SrRh2SiAs [I4mm] / r²SCAN+D3(BJ) / mean density of states in a window of roughly ±0.2 eV centred on EF: 0.511 states/eV per atom
TiMn7In [Imm2] / PBEsol (remark: doubtful) / density ρ: 8.247 g/cm3 / mean nearest-neighbor separation: 2.391 angstrom / unit-cell edge length a: 2.765 angstrom / unit-cell edge length b: 9.621 angstrom / lattice constant c: 8.285 angstrom / mean separation ⟨d⟩ between titanium and its 12 closest neighbors: 2.672 angstrom
tetragonal TiNiSi₂(100) [P4/nmm], 10.7 Å thick film / LDA (remark: doubtful: it includes the strain energy of another functional's geometry) / E_surf: 2.39 J m⁻²
tetragonal GaSb(100) [I4̄m2], 8.2 Å thick film / HSEsol / theoretical band gap Eg: 0.00 eV; vs measured: bulk GaSb (F-43m): band gap = 0.8 eV (80 K, optical absorption edge)
hexagonal NaBeP(112̄0) [P6̄m2], 9.1 Å thick film / LDA / E_vac − E_VBM: 4.08 eV
monoclinic Cs₂BaSn₂Te₄ [C2/m], neutral hydrogen at an interstitial site, pure-element reservoirs, 27-atom supercell / r²SCAN+rVV10 / ΔEf: 1.11 eV
orthorhombic WPt [Amm2], palladium incorporated on the platinum sublattice (next to 4 Pt and 8 W), substitution level 1/18 / BEEF-vdW / mean density of states in a window of roughly ±0.4 eV centred on EF: 0.616 states/eV per atom
monoclinic PtPd₂Au [C2/m], lithium incorporated on the gold sublattice, substitution level 1/9 / HSE06 / substitution energy E_sub: -1.41 eV
tetragonal Rh₄CuAl₅ [P4/mmm] / optB88-vdW / mean density of states in a window of roughly ±0.2 eV centred on EF: 0.241 states/eV per atom
orthorhombic Sr₂TaTiNi₂As₄ [C222] / MACE-MPA-0 (machine-learned potential) / formation enthalpy: -0.76 eV per atom
tetragonal Cs₂UO₄(100) [I4/mmm], 10.9 Å thick film / HSE06 / theoretical minimum vertical band gap: 3.057 eV
cubic YbPb₃(111) [Pm3̄m], 5.6 Å thick film / TM (remark: doubtful: it includes the strain energy of another functional's geometry) / E_surf: 0.66 J m⁻²